La2MnAlO6 (P4/mmm), at 10 GPa
functional: PET-OMat-S (machine-learned potential)
atomic volume: 11.0 Å^3/atom

Hf3Zr2TiN6 (Cm), +1% uniaxial strain along [100]
functional: MACE-MPA-0 (machine-learned potential)
atomic volume: 11.6 Å^3/atom

PbHg6S7 (R3m)
functional: PBE+D3
atomic volume: 27.5 Å^3/atom

zincblende CdSe (F-43m)
functional: DFT (r2SCAN)
atomic volume: 28.9 Å^3/atom
expt.: CdSe (P63mc): volume 28.05 Å³/atom (diffraction)

CoAg (R-3m), external pressure of 9 GPa
functional: DFT (PBE)
atomic volume: 13.7 Å^3/atom

SnGe2O6 (C2)
functional: DFT (PBE)
atomic volume: 15.6 Å^3/atom

Li3PS2Se2 (Fmm2)
functional: DFT (PBE)
remark: doubtful: the cell's symmetry or starting geometry may have kept it from a lower structure
atomic volume: 21.8 Å^3/atom

Y2Sc5GaN8 (P4/mmm)
functional: DFT (PBEsol)
atomic volume: 11.8 Å^3/atom